Simulation summary

* cubic Hf3MgAs4 (space group Pm-3m, #221): SCAN cell volume per atom 19.5 Å³/atom
* tetragonal ZnPb6Se7 (space group I4/mmm, #139): GGA-PBEsol cell volume per atom 27.3 Å³/atom
* cubic BiRh4Nb4Sb3 (space group P-43m, #215): PET-OMat-S (machine-learned potential) cell volume per atom 20.4 Å³/atom
* monoclinic ZrLa2MgO6 (space group C2/m, #12): MACE-MPA-0 (machine-learned potential) cell volume per atom 13.6 Å³/atom
* AgCuBr6 (space group R-3): SevenNet-l3i5 (machine-learned potential) (remark: doubtful: it relaxed to a cell whose proportions differ from the given one's by over 8%) cell volume per atom 28.5 Å³/atom
* trigonal BiIn4 (space group P-3m1, #164), +0.8% uniaxial strain along [1-100]: r²SCAN cell volume per atom 27.9 Å³/atom
* D019 Mn3Ge, +1.2% biaxial strain in the (11-20) plane: PET-OMat-S (machine-learned potential) cell volume per atom 11.9 Å³/atom
* monoclinic AgCrSe4 (space group P2/m, #10): r²SCAN cell volume per atom 22.6 Å³/atom
* tetragonal ordered MgS0.5Se0.5 (space group P-4m2, #115): GGA-PBEsol cell volume per atom 24.3 Å³/atom
* orthorhombic In2BaSe2Te2 (space group Cccm, #66): PET-MAD-S 1.6 (machine-learned potential) cell volume per atom 35.7 Å³/atom
* tetragonal Nb4Ta3 (space group I4/mmm, #139), +1.5% biaxial strain in the (110) plane: HSE cell volume per atom 18.1 Å³/atom
* rhombohedral C3Si5Ge8 (space group R3m, #160): PET-OMAD-S (machine-learned potential) cell volume per atom 17.6 Å³/atom
* ScGaAlN3 (space group I4mm), at 7.5 GPa: PET-OMat-S (machine-learned potential) cell volume per atom 9.7 Å³/atom
* triclinic Ag4YLa3Te8 (space group P1, #1): MACE-MPA-0+D3(BJ) (machine-learned potential) cell volume per atom 30.6 Å³/atom
* LiF (space group Fm-3m), -0.8% biaxial strain in the (110) plane: GGA-PBEsol cell volume per atom 7.9 Å³/atom [measured: unstrained LiF (Fm-3m): volume = 8.17 Å³/atom (diffraction)]
* orthorhombic ordered Mg0.2Hg0.8S0.2Te0.8 (space group Imm2, #44): PBEsol+D3 cell volume per atom 31.1 Å³/atom
* tetragonal Al2V2Zr (space group P4/mbm, #127): GGA-PBEsol cell volume per atom 15.8 Å³/atom
* orthorhombic Co5Mo (space group Cmmm, #65): GGA-PBEsol cell volume per atom 10.9 Å³/atom
* TiMo5 (space group Cmmm): HSE cell volume per atom 15.4 Å³/atom
* hexagonal PdSrP (space group P-6m2, #187): rMS-RPBEl cell volume per atom 22.5 Å³/atom
* orthorhombic AlBN2 (space group Pmn2_1, #31), +2% biaxial strain in the (100) plane: PET-OMAD-S (machine-learned potential) cell volume per atom 8.3 Å³/atom
* orthorhombic GaCd2Pd (space group Fmmm, #69): PET-OMat-S (machine-learned potential) cell volume per atom 18.8 Å³/atom
* SnGeSi6 (space group Amm2): r²SCAN cell volume per atom 22.0 Å³/atom
* tetragonal GaPt2Ti3 (space group P4/mmm, #123): SG4 cell volume per atom 15.0 Å³/atom
* Be2CdZn2Se5 (space group R3m): SevenNet-l3i5 (machine-learned potential) cell volume per atom 22.3 Å³/atom
* hcp Au (space group P63/mmc): EAM (force field) cell volume per atom 17.0 Å³/atom [measured: volume = 17.77 Å³/atom (diffraction)]
* orthorhombic ordered BaPdTe0.75Se0.25 (space group Imm2, #44), +1% biaxial strain in the (010) plane: GGA-PBEsol cell volume per atom 27.6 Å³/atom
* tetragonal PtNiB2 (space group I-4m2, #119), at 4.5 GPa: HSE cell volume per atom 12.0 Å³/atom
* monoclinic tungsten dioxide (space group C2/c, #15): optPBE-vdW cell volume per atom 11.5 Å³/atom [measured: WO2 (P21/c): volume = 11.09 Å³/atom (diffraction)]
* monoclinic InCsCl2 (space group C2/c, #15): r²SCAN cell volume per atom 37.1 Å³/atom
* hexagonal TlLa2RbSe4 (space group P-6m2, #187): GGA-PBEsol cell volume per atom 31.9 Å³/atom
* tetragonal PdPtSi4 (space group P4/mmm, #123), at 10 GPa: HSE cell volume per atom 14.9 Å³/atom